{"compound": "rutile IrO₂", "method": "LAK", "DOS within ~0.4 eV of EF [states/eV per atom]": 0.496}
{"compound": "TiRh₅Zn₂", "space_group": "I4/mmm", "system": "(100) surface plane, 9.8 Å film", "method": "HSE12", "remark": "doubtful: it includes the strain energy of another functional's geometry", "specific surface energy [J m⁻²]": 2.25}
{"compound": "CaMgGe", "space_group": "Pnma", "system": "(001) surface plane, 4.1 Å film", "method": "DFT-PBEsol", "specific surface energy [J m⁻²]": 0.80}
{"compound": "BaIrAlO6", "space_group": "P312", "system": "(11-20) surface, 5.1 Å film", "method": "HSEsol", "ionization potential [eV]": 6.99}
{"compound": "Al₂SiSe", "space_group": "I4̄2d", "system": "(110) surface plane, 8.0 Å film", "method": "HSE03", "ionization potential [eV]": 5.38}
{"compound": "Mg2LaPd2", "space_group": "I4/mmm", "system": "(100) surface, 10.3 Å film", "method": "DFT-HSE06", "E_vac − EF [eV]": 3.42}
{"compound": "GeSSe", "space_group": "Pmm2", "system": "2D sheet, 1 layer", "method": "HISS", "theoretical Eg (direct) [eV]": 2.065}
{"compound": "A15 Mo₃Al", "system": "Ti substitutional on Al (Ti_Al), 1 in 8", "method": "DFT-HSE06", "DOS within ~0.4 eV of EF [states/eV per atom]": 0.380}
{"compound": "LaCuO3", "space_group": "R-3c", "system": "Sb substituting for Cu, 1 in 8", "method": "DFT (LDA)", "DOS within ~0.4 eV of EF [states/eV per atom]": 0.292}
{"compound": "Hf₂Zn₃", "space_group": "Cmcm", "method": "PET-OMAD-S (machine-learned potential)", "remark": "without LO-TO splitting", "top zone-centre optical mode [1/cm]": 255}
{"compound": "Mg2Cd3S4Se", "space_group": "Imm2", "system": "P substituting for S (site 2 of 4), 1 in 20", "method": "DFT-r2SCAN", "energy of substitution [eV]": 2.72}
{"compound": "Rh₅PdSe₈", "space_group": "I4̄m2", "method": "DFT-r2SCAN", "DOS within ~0.4 eV of EF [states/eV per atom]": 0.514}
{"compound": "Ge₂As₂Te₅", "space_group": "P3̄m1", "method": "r²SCAN+rVV10", "a-axis length [Å]": 4.113, "unit-cell edge length c [Å]": 16.86, "expt.": "a = 4.084, c = 17.01 Å (trigonal)"}
{"compound": "Pd3Sn", "space_group": "I4/mmm", "system": "(100) surface, 6.1 Å film", "method": "HSEsol", "DOS within ~0.2 eV of EF [states/eV per atom]": 0.252}
{"compound": "KHO", "space_group": "P2₁/c", "method": "DFT-HSE06", "a-axis length [Å]": 5.736, "length of lattice vector b [Å]": 3.960, "unit-cell edge length c [Å]": 7.930, "expt.": "a = 5.947 Å (77 K, neutron powder diffraction, on the paper's own axes)"}
{"compound": "CaMg₅Sn₆", "space_group": "C2/m", "method": "DFT-PBEsol", "DOS within ~0.4 eV of EF [states/eV per atom]": 0.429, "GH [GPa]": 14.06, "Young's modulus (Voigt–Reuss–Hill average) [GPa]": 38.42, "Poisson's ratio (Voigt–Reuss–Hill average)": 0.366, "polycrystalline longitudinal sound velocity [km s⁻¹]": 3.621, "polycrystalline transverse sound velocity [km s⁻¹]": 1.663}